[PBEsol] hexagonal Zr5Pb3 (space group P6_3/mcm): volume = 22.9 Å³ per atom; vs experiment: volume 23.04 Å³/atom (diffraction)
[r2SCAN+rVV10] monoclinic Hg2BeTe3 (space group Cc), (33-1) face: surface energy = 0.34 J/m²
[r2SCAN+rVV10] tetragonal nickel monoselenide (space group P4_2/m): formation energy = -0.23 eV per atom; vs experiment: NiSe (phase not stated): formation enthalpy -14.7 kcal/mol (precipitated)
[r2SCAN+rVV10] Ti5Bi (space group P21/m) (remark: the magnetic order is undecided): magnetic moment = 0.27 μB per atom
[HSE06] orthorhombic Nd3GaO6 (space group Cmc2_1): formation energy = -3.14 eV per atom
[r2SCAN] tetragonal Ru3Ir5 (space group I-4m2), (116) face: surface energy = 2.97 J/m²
[r2SCAN] orthorhombic ScPdSi (space group Pnma): shear modulus = 52 GPa, Young's modulus = 137 GPa
[r2SCAN] orthorhombic V5Si4 (space group Pnma), (121) face: work function = 4.57 eV